{"compound": "MnFeTi4O8", "space_group": "F-43m", "system": "+2% biaxial strain in the (001) plane, other dimensions held", "method": "PBE", "remark": "doubtful", "electronic DOS in a window of about ±0.4 eV centered on the Fermi energy [states/eV per atom]": 0.604, "near-EF spin polarization [%]": -61.34, "maximum atom-resolved spin moment [μB]": 4.298}
{"compound": "Mo2Re2S5Se3", "space_group": "Pm", "system": "+0.8% uniaxial strain along [010]", "method": "LDA", "electronic DOS in a window of about ±0.4 eV centered on the Fermi energy [states/eV per atom]": 0.439}
{"compound": "Ga3PAs2", "space_group": "P3m1", "method": "HSEsol", "calculated minimum vertical band gap [eV]": 1.288}
{"compound": "MnNiF4", "space_group": "Cmmm", "system": "on the lattice of FeNiF4", "method": "PBE", "maximum atom-resolved spin moment [μB]": 4.402}
{"compound": "Sb2SSeTe", "space_group": "R3m", "system": "+0.75% biaxial strain in the (0001) plane", "method": "PBE+D3(BJ)", "remark": "doubtful", "mean electronic dielectric constant ε∞": 32.93, "isotropically averaged refractive index n(λ → ∞)": 5.739}
{"compound": "ordered Si0.5Ge0.5", "space_group": "P-6m2", "system": "-1% uniaxial strain along [11-20]", "method": "PBEsol", "remark": "without LO-TO splitting", "maximum zone-center phonon frequency (no LO-TO splitting) [cm-1]": 463, "experimental value": "Si0.5Ge0.5 (diamond-type random alloy, Fd-3m): highest zone-centre phonon 490 cm⁻¹ (film, 300 K, Raman scattering)"}
{"compound": "KHg2", "space_group": "Imma", "system": "+2.4% uniaxial strain along [100], other dimensions held", "method": "PBE", "electronic DOS in a window of about ±0.2 eV centered on the Fermi energy [states/eV per atom]": 0.520, "strain-induced change in total energy [meV atom⁻¹]": 1.217, "stress along the uniaxial loading direction (positive for tension) [GPa]": 0.475}
{"compound": "V3B4", "space_group": "Immm", "method": "PET-MAD-S 1.6 (machine-learned potential)", "cell volume per atom [Å3/atom]": 8, "experimental value": "volume 8.62 Å³/atom (295 K, diffraction)"}
{"compound": "ScMg2TaS6", "space_group": "Fm-3m", "method": "PET-OMat-S (machine-learned potential)", "remark": "without LO-TO splitting", "maximum zone-center phonon frequency (no LO-TO splitting) [cm-1]": 481}
{"compound": "ordered Zr0.5Hf0.5O2", "space_group": "C2", "method": "PBE", "formation energy per atom [eV per atom]": -3.3}
{"compound": "CaSO4", "space_group": "F-43m", "system": "at 2 GPa", "method": "PBEsol0", "calculated bandgap energy [eV]": 7.6}
{"compound": "Hf3S4Se2", "system": "sheet, -0.75% biaxial strain in its plane", "method": "PBEsol", "reciprocal of the direction-averaged inverse hole effective mass [mₑ]": 0.206}
{"compound": "CoPd", "space_group": "R-3m", "system": "+2.25% uniaxial strain along [0001]", "method": "PBE", "net spin moment [μB/atom]": 1.1, "experimental value": "unstrained CoPd (Fm-3m): saturation moment per atom 1.16 μB (extrapolated to 0 K and infinite field, magnetic induction)"}
{"compound": "K2NaScF6", "space_group": "P4/mmm", "system": "P4/mmm order with 33% unlike pairs", "method": "PBE", "energy relative to the ordered Fm-3m structure [meV atom⁻¹]": 92.35}
{"compound": "Li3La", "space_group": "Fm-3m", "method": "WC", "formation energy per atom [eV per atom]": 0.2}
{"compound": "LiRu2Tl", "space_group": "I4/mmm", "method": "r2SCAN", "remark": "doubtful: it includes the strain energy of another functional's geometry", "formation energy per atom [eV per atom]": 0.3}